Simulation summary

PBEsol+SOC run on TaZnGaGe [I-4m2, #119] (remark: doubtful: it includes the strain energy of another functional's geometry) finished: E_f = -0.11 eV atom⁻¹
SOGGA11 run on ordered W0.5Mo2.5Al [P-4m2, #115] finished: cell volume per atom = 15.2 Å³ per atom
N12 run on B4NP2As [Cm, #8] finished: CBM effective mass = 0.38 mₑ
HSE06 run on Ag2BiSbSe4 [P2/m] finished: E_f = -0.25 eV atom⁻¹
BLYP run on D022 VNi3 [I4/mmm], +1.6% uniaxial strain along [001] finished: cell volume per atom = 11.8 Å³ per atom [expt.: unstrained VNi3 (I4/mmm): volume 11.31 Å³/atom (diffraction)]
HSE06+D3(BJ) run on ZrSnTi2Te8 [C2/m, #12] finished: near-Fermi-level density of states (DOS, window half-width ≈ 0.4 eV) = 0.301 states/eV per atom
PBEsol run on CuBiW2O8 [P1, #1], (001)-plane biaxial strain: -0.5% (remark: without LO-TO splitting) finished: highest phonon wavenumber at q = 0 (without LO–TO splitting) = 875 cm^-1
LDA run on CoPtH6 [R-3] finished: near-Fermi-level density of states (DOS, window half-width ≈ 0.2 eV) = 0.239 states/eV per atom, spin polarization near EF = -18.65 %, highest spin magnetic moment among all atomic sites = 0.627 μ_B
r2SCAN+D3(BJ) run on CaGaTaO5 [C2/c, #15] finished: CBM effective mass = 0.79 mₑ
r2SCAN run on In4As2NP [Cm, #8], pressure: 1 GPa finished: cell volume per atom = 23.8 Å³ per atom
r2SCAN run on Rb2Ca2AsSb [P4mm, #99] finished: mean high-frequency relative permittivity = 5.337, directionally averaged long-wavelength refractive index = 2.310
LDA run on IrGaAl2 [Cmcm, #63] finished: near-Fermi-level density of states (DOS, window half-width ≈ 0.2 eV) = 0.265 states/eV per atom
PBEsol run on Ga2AlPBi2 [Imm2, #44] finished: cell volume per atom = 27.4 Å³ per atom
rev-vdW-DF2 run on ordered PtSe0.5S0.5 [Fmmm, #69] (remark: without LO-TO splitting) finished: highest phonon wavenumber at q = 0 (without LO–TO splitting) = 385 cm^-1
vdW-DF2 run on Be3Cd3SeTe5 [P3m1, #156] finished: E_f = -0.32 eV atom⁻¹
MACE-MPA-0 (machine-learned potential) run on LaNi3Ag2 [Cmmm, #65] finished: G_VRH = 38.68 GPa, polycrystalline Young's modulus (Hill) = 102.0 GPa, Voigt-Reuss-Hill Poisson ratio ν_VRH = 0.318, longitudinal acoustic velocity (polycrystalline average) = 4.136 km/s, polycrystalline shear wave velocity = 2.137 km/s, elastic Debye temperature θD = 275.2 K
vdW-DF3-opt2 run on HgAlSBr [P3m1] finished: softest optical mode frequency at q = 0 (negative if unstable) = 21.01 cm^-1
r2SCAN run on Ca2MgNBi [P4/mmm, #123] (remark: without LO-TO splitting) finished: highest phonon wavenumber at q = 0 (without LO–TO splitting) = 415 cm^-1
r2SCAN+SOC run on NbTiMo4 [P3m1, #156] finished: cell volume per atom = 15.9 Å³ per atom
PBEsol run on Nb4ZnAlN2 [P-6m2, #187] (remark: without LO-TO splitting) finished: highest phonon wavenumber at q = 0 (without LO–TO splitting) = 570 cm^-1
GW (G0W0@r2SCAN) run on AgGaSe2 [P-4m2], +1.6% uniaxial strain along [110] finished: calculated energy band gap = 0.80 eV [expt.: unstrained AgGaSe2 (I-42d): band gap 1.8 eV]
PBEsol run on Sr3Sc2O6 [I4/mmm, #139] finished: CBM effective mass = 1.30 mₑ
SCAN+rVV10 run on RbLi2BiCl6 [R-3, #148] finished: cell volume per atom = 29.0 Å³ per atom
r2SCAN run on Mg2GeO4 [Fd-3m] finished: cell volume per atom = 10.0 Å³ per atom [expt.: volume 10.01 Å³/atom (diffraction)]